First-principles data

When BiHf₂SbTi₂ (I4mm) is calculated with HSE06 hybrid DFT, the volume is 20.6 Å³ per atom.
When Fe8GaN4 (I4/m) is calculated with MACE-MPA-0 (machine-learned potential), the volume is 9.6 Å³ per atom.
When C7H3F2N (P21/m) (at 3 GPa) is calculated with rVV10, the volume is 9.8 Å³ per atom. Experiment gives C7H3F2N (P21/m) at ambient pressure a volume of 11.80 Å³/atom (172 K, diffraction).
When AuF₆Ir (R3̄) is calculated with SevenNet-0 (machine-learned potential) (remark: doubtful: it relaxed to a cell whose proportions differ from the given one's by over 8%), the elastic constant C44 is 11.74 GPa and the Poisson's ratio (Hill average) is 0.293.
When C₃MoTaTi₂ (P1) is calculated with HSE06 hybrid DFT, the calculated band gap is 0.00 eV.
We ran PET-OMAD-S (machine-learned potential) on BiGeSe₂Y₄ (Imma) (Imma order with 46% unlike pairs) and found that its volume is 25.3 Å³ per atom.
We ran r²SCAN+D3(BJ) on AsCa (F4̄3m) and found that its density of states within about 0.2 eV of the Fermi level is 3.745 states/eV per atom and its mean Fermi velocity is 0.786 10⁵ m/s.
We ran DFT (PBEsol) on CoCuIrW (F4̄3m) and found that its lattice constant a is 5.931 Å, its density is 15.88 g/cm³, its mean distance to the nearest neighbour is 2.568 Å, its shortest distance from Ir to its first shell of neighbours is 2.568 Å and its longest distance from Ir to its first shell of neighbours is 2.568 Å.
We ran MACE-MPA-0 (machine-learned potential) on In₂OSr₆ (Fm3̄m) and found that its volume is 34.0 Å³ per atom.
We ran HSE06 hybrid DFT on Ga₅NP₄ (Imm2) (on the lattice of Ga5NAs4) and found that its calculated smallest direct gap is 0.875 eV.
We ran optB86b-vdW on C₂Sn₂TiZr₃ (P3m1) (+3.6% uniaxial strain along [11-20], other dimensions held) and found that its density of states within about 0.2 eV of the Fermi level is 0.458 states/eV per atom.
We ran r2SCAN meta-GGA on Al₅Cu₂Ni₂Rh (P4mm) (+1% biaxial strain in the (001) plane) (remark: doubtful) and found that its energy relative to the unstrained cell is 1.309 meV/atom.